DFT results

MoRu₃Ni₂ [Amm2], ε_[100] = +2%, uniaxial by LDA -> density of states within about 0.2 eV of the Fermi level 1.073 states/eV per atom
Ni3AuCu2Sn2 [Amm2], +2% uniaxial strain along [001] by r2SCAN -> density of states within about 0.2 eV of the Fermi level 0.531 states/eV per atom, energy relative to the unstrained cell 1.643 meV/atom, uniaxial stress, positive in tension 2.027 GPa
Sc₂Ni₆B [Fm-3m], ε_[110] = +1.6%, uniaxial by HSE12s -> density of states within about 0.2 eV of the Fermi level 0.485 states/eV per atom, energy relative to the unstrained cell -3.205 meV/atom, uniaxial stress, positive in tension -1.399 GPa
Sr₂AuZn [P2₁/m], biaxially strained by -0.75% in the (001) plane by BEEF-vdW -> density of states within about 0.2 eV of the Fermi level 0.681 states/eV per atom
RuCuZn₂ [P4/mmm] by PBEsol -> density of states within about 0.2 eV of the Fermi level 0.394 states/eV per atom, mean Fermi velocity 4.546 10⁵ m/s
RuAu₇ [Fm-3m] by vdW-DF3-opt1 -> density of states within about 0.2 eV of the Fermi level 0.885 states/eV per atom
YZn₃Al₂ [Cmmm] by PBEsol -> density of states within about 0.2 eV of the Fermi level 0.453 states/eV per atom
ordered IrOBr₀.₅Cl₁.₅ [C2] by rev-vdW-DF2 -> density of states within about 0.2 eV of the Fermi level 0.676 states/eV per atom
La₅InSe₄ [I4/m], ε_[110] = +2%, uniaxial by r2SCAN -> density of states within about 0.2 eV of the Fermi level 0.452 states/eV per atom, energy relative to the unstrained cell 2.971 meV/atom, uniaxial stress, positive in tension 1.617 GPa
hafnium [R-3m] by vdW-DF-C09 -> density of states within about 0.2 eV of the Fermi level 1.041 states/eV per atom, mean Fermi velocity 3.673 10⁵ m/s
FePt₆Ni [P4/mmm], biaxially strained by -1% in the (001) plane by PBEsol+SOC -> density of states within about 0.2 eV of the Fermi level 1.165 states/eV per atom, largest spin moment on one atom 3.081 μB, largest orbital moment on one atom, in size 0.089 μB
MoN [Pnma] by LDA -> density of states within about 0.2 eV of the Fermi level 0.397 states/eV per atom
NiGaGe₂O₆ [R3] by r2SCAN -> density of states within about 0.2 eV of the Fermi level 0.212 states/eV per atom, spin polarisation near the Fermi level -12.19 %, largest spin moment on one atom 1.639 μB
Ti₄AuC₂As [P-6m2], ε = +4.5% along [11-20], all other strain components zero by SOGGA11 -> density of states within about 0.2 eV of the Fermi level 0.774 states/eV per atom, energy relative to the unstrained cell 18.72 meV/atom, uniaxial stress, positive in tension 9.742 GPa
CaMgCu2As2 [P-3m1], on the lattice of CaMgCu2P2 by HSE06 -> density of states within about 0.2 eV of the Fermi level 0.026 states/eV per atom
Co₂Pd₂Ni [I4mm] by HSE06 -> density of states within about 0.2 eV of the Fermi level 0.353 states/eV per atom, spin polarisation near the Fermi level -31.49 %, largest spin moment on one atom 2.246 μB
TaWIr₆ [P-6m2], biaxially strained by +2% in the (0001) plane by LAK -> density of states within about 0.2 eV of the Fermi level 0.405 states/eV per atom
Pd₂Au₂Al [I4/mmm] by HSE06 -> density of states within about 0.2 eV of the Fermi level 0.246 states/eV per atom
TiCo₅Al₄ [P4/mmm], ε_[110] = +2%, uniaxial by PBEsol -> density of states within about 0.2 eV of the Fermi level 0.517 states/eV per atom, spin polarisation near the Fermi level 8.83 %, largest spin moment on one atom 0.275 μB, energy relative to the unstrained cell 3.928 meV/atom, uniaxial stress, positive in tension 5.876 GPa
CuAu2In2 [P-3m1] by vdW-DF2 -> density of states within about 0.2 eV of the Fermi level 0.235 states/eV per atom
shandite-type Co₃Sn₂S₂, biaxially strained by -1% in the (10-10) plane by vdW-DF2 -> density of states within about 0.2 eV of the Fermi level 0.444 states/eV per atom, spin polarisation near the Fermi level 50.75 %, largest spin moment on one atom 0.354 μB [measured: unstrained Co3Sn2S2 (rhombohedral shandite, R-3m): ordered moment 0.3 μB (for Co, earlier transport measurements as cited)]
L10 NiFe [P4/mmm] by MS-B86bl -> density of states within about 0.2 eV of the Fermi level 0.616 states/eV per atom, mean Fermi velocity 5.042 10⁵ m/s, spin polarisation near the Fermi level -50.52 %, largest spin moment on one atom 2.787 μB [measured: Fe0.5Ni0.5 (alloy, Fm-3m): ordered moment 2.54 μB (single crystal, for Fe, 300 K, disordered, neutron scattering)]
titanium monocarbide [P-6m2], same cell size and shape as WC by WC -> density of states within about 0.2 eV of the Fermi level 0.222 states/eV per atom, mean Fermi velocity 2.798 10⁵ m/s
CO [F-43m] by HSE06 -> density of states within about 0.2 eV of the Fermi level 0.110 states/eV per atom
PdGe [F-43m] by PBEsol -> density of states within about 0.2 eV of the Fermi level 0.462 states/eV per atom, mean Fermi velocity 9.254 10⁵ m/s, energy relative to the Pnma structure 552.8 meV/atom
ScHfFeGe₂ [C2/m] by r²SCAN+rVV10 -> density of states within about 0.2 eV of the Fermi level 0.619 states/eV per atom
LaPdInGa₂ [Imm2], biaxially strained by +1.5% in the (100) plane by r2SCAN -> density of states within about 0.2 eV of the Fermi level 0.463 states/eV per atom, energy relative to the unstrained cell 4.509 meV/atom, mean in-plane stress, positive in tension 2.109 GPa
body-centered cubic titanium by SCAN -> density of states within about 0.2 eV of the Fermi level 2.197 states/eV per atom, mean Fermi velocity 2.998 10⁵ m/s
Pt₂AgCu₂In [P3m1] by r2SCAN -> density of states within about 0.2 eV of the Fermi level 0.325 states/eV per atom
Cu2In5 [C2/m] by HSE06 -> density of states within about 0.2 eV of the Fermi level 0.330 states/eV per atom
KMn₂S₂ [I4/mmm] by r2SCAN (remark: doubtful) -> density of states within about 0.2 eV of the Fermi level 0.536 states/eV per atom, spin polarisation near the Fermi level -45.67 %, largest spin moment on one atom 2.314 μB
Pb7Bi2 [P-31m], -0.8% biaxial strain in the (0001) plane by HSE06 (remark: doubtful: the k-mesh, or the interpolation on it, may be too coarse) -> density of states within about 0.2 eV of the Fermi level 0.557 states/eV per atom, energy relative to the unstrained cell 1.327 meV/atom, mean in-plane stress, positive in tension -0.743 GPa